DFT results

compound	symmetry	system	functional	remark	result	measured
Sn2PI	Pmc2_1, No. 26	-	rev-vdW-DF2	-	cell length a 4.084 Å; lattice constant b 5.074 Å; c lattice constant 12.04 Å; density 5.261 g cm⁻³; avg. NN distance rNN 2.734 Å; shortest bond length from Sn to its first coordination sphere 2.538 Å	-
Mn2SiTeO7	Cm, No. 8	-0.8% biaxial strain in the (001) plane	PET-OMat-S (machine-learned potential)	-	volume 12.5 Å³ per atom	-
Mo2VReS8	Pmm2	-1.2% biaxial strain in the (010) plane	r²SCAN+D3(BJ)	-	theoretical bandgap energy 0.00 eV	-
cesium vanadium lead chloride (Cs2VPbCl6)	Fm-3m, No. 225	on the lattice of Cs2VPbBr6	LAK	-	maximum local spin moment 2.669 μ_B	-
NaSbO3	Cmcm	-	HSE03	-	theoretical bandgap energy 2.27 eV	NaSbO3 (ilmenite, R-3): band gap = 3.6 eV
hafnium zirconium titanium oxide (HfZrTi2O8)	Pm, No. 6	-	PBEsol	-	theoretical Eg (direct) 3.080 eV	-
C3Si7	Imm2, No. 44	-	SevenNet-0 (machine-learned potential)	-	volume 13.5 Å³ per atom	-
tetragonal PbTiO3	P4mm	-	PBE	-	volume 14.1 Å³ per atom	volume = 12.63 Å³/atom (diffraction)
V2Sc2GeSi	P4mm, No. 99	-	PBE	-	density of states within about 0.2 eV of the Fermi energy 0.890 states/eV per atom; near-EF spin polarization 6.17 %; maximum local spin moment 0.175 μ_B	-
titanium hafnium tantalum oxide (TiHf2TaO8)	Pmmm, No. 47	-	PET-OMat-S (machine-learned potential)	without LO-TO splitting	highest Γ-point phonon frequency 765 cm⁻¹	-
barium lead hafnium oxide (BaPbHf2O6)	P4/mmm, No. 123	-0.8% biaxial strain in the (001) plane	vdW-DF	-	electron effective mass 0.67 m_e	-
AgCdPO4	Cmcm, No. 63	-1.5% biaxial strain in the (001) plane, other dimensions held	PBEsol	-	reciprocal of the direction-averaged inverse hole effective mass 1.418 m_e; elastic strain energy 5.235 meV/atom; average in-plane stress (tensile positive) -4.187 GPa	-
3R delafossite YCuO2	-	+2.25% shear strain between [0001] and [1-100]	PBEsol	-	elastic strain energy 0.328 meV/atom; shear stress 0.309 GPa	-
Al4PAsSb2	Pm, No. 6	-	HSE06+D3(BJ)	-	theoretical bandgap energy 1.37 eV	-
rocksalt lithium chloride	-	-	GLLB-SC	-	theoretical Eg (direct) 10.54 eV	band gap = 9.4 eV (rock salt, mostly low-temperature values)
ordered CoGe0.5Si0.5	P4/mmm, No. 123	-	MACE-MPA-0 (machine-learned potential)	-	volume 11.3 Å³ per atom	-